UIrAl (P-62m): theory against experiment

Net moment: calculated: GGA-PBEsol 0.546 μB/atom; PBEsol+SOC 0.419 μB/atom; HSE 0.721 μB/atom; HISS 0.726 μB/atom; optPBE-vdW 0.568 μB/atom; LDA 0.459 μB/atom; r²SCAN 0 μB/atom; N12 0.601 μB/atom; r²SCAN+rVV10 0 μB/atom; HSEsol 0.716 μB/atom | lab: 0.32 μB/atom (at a low temperature, by magnetisation measurements, on a single crystal)
Lattice constant a: calculated: GGA-PBEsol 6.795 Å | lab: 6.958 Å (295 K)
Lattice constant c: calculated: GGA-PBEsol 4.085 Å | lab: 4.014 Å (295 K)